DFT results

[r²SCAN+D3(BJ)] MoSeTe in P-6m2, hexagonal, ε_biax = -4.5% in the (0001) plane, all other strains zero: mean distance to the nearest neighbour = 2.594 Å, shortest distance from Te to its first shell of neighbours = 2.675 Å, longest distance from Te to its first shell of neighbours = 2.675 Å
[GGA-PBE] GaAl2AsSb2 in P3m1 (remark: doubtful: the gap is so narrow that the bands may be crossed or inverted): calculated band gap = 0.1 eV
[LDA] zinc blende GaP, ε_biax = -1% in the (110) plane (remark: without LO-TO splitting): highest zone-center phonon frequency = 377 cm-1; vs experiment: unstrained GaP (zincblende, F-43m): highest zone-centre phonon 365 cm⁻¹ (quoted experimental phonon frequency)
[GGA-PBEsol] 2H-CoAgO2 in P63/mmc, hexagonal, ε_biax = +2.25% in the (0001) plane: volume = 11 Å³/atom
[PET-MAD-S 1.6 (machine-learned potential)] GaInPAs in P-4m2, tetragonal, ε_biax = +0.75% in the (001) plane: volume = 24 Å³/atom
[PBE+D3(BJ)] MoNb3S7Se in P3m1, trigonal, ε_biax = +1.5% in the (0001) plane, all other strains zero: mean distance to the nearest neighbour = 2.470 Å, shortest distance from Se to its first shell of neighbours = 2.553 Å, longest distance from Se to its first shell of neighbours = 2.553 Å
[LDA] GeSiCSn in Cm, at 10 GPa: density of states within about 0.2 eV of the Fermi level = 0.317 states/eV per atom
[PBE+D3(BJ)] ReMoS2Se2 in P-6m2, hexagonal, +0.75% strain applied along the [11-20] axis: volume = 18 Å³/atom
[GGA-PBE] PbSnS3 in R3m, +2.4% biaxial strain in the (0001) plane (remark: doubtful: the average over energy may be far from the value at the Fermi level itself, and can even change the other way): density of states within about 0.2 eV of the Fermi level = 0.171 states/eV per atom
[GGA-PBEsol] ordered Al0.5Ga0.5 in P4/mmm, tetragonal, at 2 GPa: density of states within about 0.2 eV of the Fermi level = 0.384 states/eV per atom, mean Fermi velocity = 14.64 10⁵ m/s
[HSE] Sb2Se3, sheet, in-plane strain: -1%, biaxial: calculated smallest direct gap = 1.357 eV
[r²SCAN] PbO, sheet: electron affinity = 1.8 eV